- orthorhombic ordered LuP0.75Sb0.25 (Cmmm, #65): DFT (PBEsol) (remark: without LO-TO splitting) highest optical phonon frequency at Γ 309 cm-1
- rhombohedral InNaSe2 (R-3m, #166): PET-MAD-S 1.6 (machine-learned potential) average lattice thermal conductivity at 300 K 1.986 W/m-K, basal-plane (⊥ c) lattice thermal conductivity at T = 300 K 2.390 W/m-K, lattice thermal conductivity κ_L along c at 300 K 1.179 W/m-K, directionally averaged lattice thermal conductivity at 300 K without isotope scattering 1.998 W/m-K
- orthorhombic zinc diphosphide (Pna21, #33): vdW-DF-C09 ΔE_f -0.19 eV atom⁻¹; vs experiment: ZnP2 (phase not stated): formation enthalpy -101.7 kJ/mol (298 K)
- tetragonal VZr2C2N (I4/mmm, #139): BEEF-vdW ΔE_f -0.83 eV atom⁻¹
- rhombohedral ordered AlP0.5Sb0.5 (R3m, #160), P = 3 GPa: GW (G0W0@r2SCAN) computed E_g^dir 1.413 eV
- anatase-type zirconium dioxide, +1.2% isotropic strain within the (110) plane: DFT (PBEsol) lowest Γ-point phonon frequency excluding acoustic modes (imaginary reported as negative) 112.5 cm-1, average lattice thermal conductivity at 300 K 12.98 W/m-K, basal-plane (⊥ c) lattice thermal conductivity at T = 300 K 15.50 W/m-K, lattice thermal conductivity κ_L along c at 300 K 7.951 W/m-K, directionally averaged lattice thermal conductivity at 300 K without isotope scattering 13.11 W/m-K; vs experiment: unstrained ZrO2 (fluorite, Fm-3m): thermal conductivity 2.1 W/(m K); unstrained ZrO2 (phase not stated): thermal conductivity 2 W/(m K) (ceramic, stabilised), thermal conductivity 2 W/(m K) (typical value)
- cubic AlLu (Pm-3m, #221), under uniaxial strain of -0.8% in the [001] direction: HSE06 hybrid DFT (remark: without LO-TO splitting) highest optical phonon frequency at Γ 234 cm-1
- chalcopyrite silver indium sulfide: PET-OMAD-S (machine-learned potential) V/N 23.9 Å^3/atom; vs experiment: volume 24.16 Å³/atom (diffraction)
- trigonal Hg2Cd3MgS6 (P3m1, #156): GLLB-SC computed bandgap 1.30 eV
- trigonal Mo3TiSi2C6 (P3m1, #156), under uniaxial strain of +1.5% in the [0001] direction: r2SCAN meta-GGA cell length a 3.145 Å, c 16.90 Å, crystal density 5.321 g/cc, average nearest-neighbor distance 1.961 Å, shortest Ti–neighbor distance in the first coordination shell 1.982 Å, maximum distance from Ti to its first-shell neighbors 2.160 Å
- chalcopyrite SnMgP2: r2SCAN meta-GGA V/N 24.9 Å^3/atom
- orthorhombic YTeBr (Pmmn, #59), +2% isotropic strain within the (001) plane: r2SCAN+rVV10 strain energy E_s 7.399 meV atom⁻¹, average in-plane stress (σ_xx + σ_yy)/2 (tensile > 0) 1.665 GPa
- cubic IrTi2Mg (Fm-3m, #225): optPBE-vdW V/N 16.2 Å^3/atom
- hexagonal Al5Mo (P6322, #182): HSE06 hybrid DFT (remark: doubtful: it includes the strain energy of another functional's geometry) ΔE_f -0.28 eV atom⁻¹
- orthorhombic Zn3MgNa2K2P4 (Fmm2, #42): HSE06 hybrid DFT lowest Γ-point phonon frequency excluding acoustic modes (imaginary reported as negative) 94.26 cm-1
- tetragonal InCd2KSe4 (I-42m, #121), +1% isotropic strain within the (001) plane: DSH computed E_g^dir 1.890 eV
- SC16 aluminum arsenide: PET-MAD-S 1.6+D3(BJ) (machine-learned potential) lowest Γ-point phonon frequency excluding acoustic modes (imaginary reported as negative) 95.16 cm-1
- rhombohedral InTlCl3 (R3, #146), +0.75% isotropic strain within the (0001) plane: DFT (PBEsol) strain energy E_s 0.190 meV atom⁻¹, average in-plane stress (σ_xx + σ_yy)/2 (tensile > 0) 0.133 GPa
- orthorhombic ZnCd2MgTe4 (Pmm2, #25): PET-MAD-S 1.6 (machine-learned potential) transverse elastic wave velocity in the polycrystal 1.711 km s⁻¹, θ_D from elastic constants 178.1 K
- InGaS2Se (Cm), +2.25% biaxial strain in the (001) plane, other dimensions held: DFT (PBEsol) lowest Γ-point phonon frequency excluding acoustic modes (imaginary reported as negative) 30.64 cm-1
- CaPd2Pt2Ag (Imm2): r2SCAN meta-GGA ΔE_f -0.50 eV atom⁻¹
- monoclinic VNO (P21/c, #14): DFT (PBEsol) conduction-band effective mass 1.18 m₀
- orthorhombic Pb3S4 (Pbam, #55): DFT-LDA (remark: doubtful: it includes the strain energy of another functional's geometry) ΔE_f -0.39 eV atom⁻¹
- rhombohedral AgRbF2 (R-3m, #166): BEEF-vdW K_0 15 GPa